Computed values

crystal & symmetry & case & method & remark & result & experiment \\
\hline
TiMoSe$_{3}$Te & P3m1, no. 156 & - & TM & - & calculated E$_{gap}$ 0.0 eV & - \\
Hg$_{2}$Te$_{2}$SeS$_{3}$ & Cm, no. 8 & - & rVV10 & doubtful: the cell and its end members may not have kept one structure & ΔE$_{mix}$ vs. C2/m HgTeSe$_{2}$ and C2/m HgTeS$_{2}$ 4.233 meV atom⁻¹ & - \\
Cs$_{2}$TeO$_{4}$ & I-42m, no. 121 & - & DFT (r2SCAN) & doubtful & direction-averaged hole mass m$_{h}$ (harmonic mean) 8.066 m_0 & - \\
downeyite (SeO$_{2}$) & - & - & CHGNet 0.3.0+D3(BJ) (machine-learned potential) & without LO-TO splitting & top zone-centre optical mode 824 cm⁻¹ & - \\
Ba$_{2}$HfOS$_{3}$ & Immm, no. 71 & - & r²SCAN+D3(BJ) & - & volume per atom 24 Å^3/atom & - \\
yttrium nickel silicide (Y$_{2}$NiSi) & Amm2, no. 38 & - & MACE-MPA-0 (machine-learned potential) & - & lowest optical phonon frequency at Γ (imaginary shown as negative) 114.2 cm⁻¹ & - \\
Li$_{2}$MgGeTe$_{4}$ & I-4, no. 82 & biaxial ε$_{∥}$ = +2%, (001) plane & DFT (r2SCAN) & - & energy relative to the unstrained structure 1.787 meV atom⁻¹; average of the two in-plane principal stresses (tension taken as positive) 0.440 GPa & - \\
calcium rhodium thallium silicide (CaRh$_{2}$TlSi) & I4mm, no. 107 & at a pressure of 5 GPa & hybrid DFT (HSE06) & - & lowest optical phonon frequency at Γ (imaginary shown as negative) 111.1 cm⁻¹ & - \\
Y$_{2}$SiS & P4/mmm, no. 123 & - & hybrid DFT (HSE06) & - & calculated E$_{gap}$ 0.0 eV & - \\
strontium zinc oxide (SrZn$_{2}$O$_{3}$) & Immm, no. 71 & - & DFT-PBEsol & - & m$_{e}$* 0.27 m_0 & - \\
cobalt indium silicide (CoInSi) & P2$_{1}$/m, no. 11 & biaxial ε$_{∥}$ = +3%, (010) plane & DFT (r2SCAN) & - & volume per atom 16 Å^3/atom & - \\
manganese vanadium cobalt silicide (MnVCo$_{6}$Si$_{4}$) & C2/m, no. 12 & - & DFT-PBEsol & - & volume per atom 11 Å^3/atom & - \\
cadmium mercury zinc telluride (CdHgZn$_{2}$Te$_{4}$) & P-4m2, no. 115 & - & SevenNet-l3i5 (machine-learned potential) & - & formation energy -0.4 eV atom⁻¹ & - \\
Y$_{2}$AgSn intermetallic & Amm2, no. 38 & - & MACE-MPA-0 (machine-learned potential) & - & lowest optical phonon frequency at Γ (imaginary shown as negative) 63.34 cm⁻¹ & - \\
La$_{2}$SeSHF & P3m1, no. 156 & SL with (m, n) = (1, 1) & DFT-PBEsol & - & volume per atom 19 Å^3/atom & - \\
MnSn$_{2}$ intermetallic & I4/mcm, no. 140 & - & DFT-PBEsol & - & volume per atom 19 Å^3/atom & volume = 20.13 Å³/atom (diffraction) \\
ZnGeAs$_{2}$ & C2, no. 5 & - & DFT-PBEsol & - & volume per atom 22 Å^3/atom & ZnGeAs2 (I-42d): volume = 22.40 Å³/atom (diffraction) \\
chromium tin oxide (CrSnO$_{2}$) & P6$_{3}$/mmc, no. 194 & +1.5% biaxial strain parallel to (11-20), zero out-of-plane strain & hybrid DFT (HSE06) & - & electronic DOS in a window of about ±0.2 eV centered on the Fermi energy 0.084 states/eV per atom; spin polarization P close to the Fermi level -0.06 %; maximum spin magnetic moment on a single atom 2.677 μB; energy relative to the unstrained structure 6.291 meV atom⁻¹; average of the two in-plane principal stresses (tension taken as positive) 5.141 GPa & - \\
Ti2RuPdGa2 & P-6m2 & at 12 GPa & MACE-MPA-0 (machine-learned potential) & - & lowest optical phonon frequency at Γ (imaginary shown as negative) -90.22 cm⁻¹ & - \\
ZrRh2Ni & P4/mmm & - & DFT-PBEsol & - & formation energy -0.6 eV atom⁻¹ & - \\
Nb2Ni3RhAl6 & I4mm & at 5 GPa & DFT-PBEsol & - & lowest optical phonon frequency at Γ (imaginary shown as negative) 130.7 cm⁻¹ & - \\
GaAlB$_{2}$N$_{4}$ & Cm, no. 8 & - & TM & - & direction-averaged hole mass m$_{h}$ (harmonic mean) 0.811 m_0 & - \\
Ag$_{2}$CdGeTe$_{4}$ & I-4, no. 82 & - & HISS & - & direction-averaged hole mass m$_{h}$ (harmonic mean) 0.249 m_0 & - \\
Sc$_{2}$CoAg intermetallic & P4/mmm, no. 123 & at a pressure of 1.5 GPa & PBEsol+DMFT & - & largest screened d-shell local moment in the paramagnetic phase 0.408 μB; largest unscreened (instantaneous) d-shell local moment 1.481 μB; quasiparticle mass enhancement 1.401 & - \\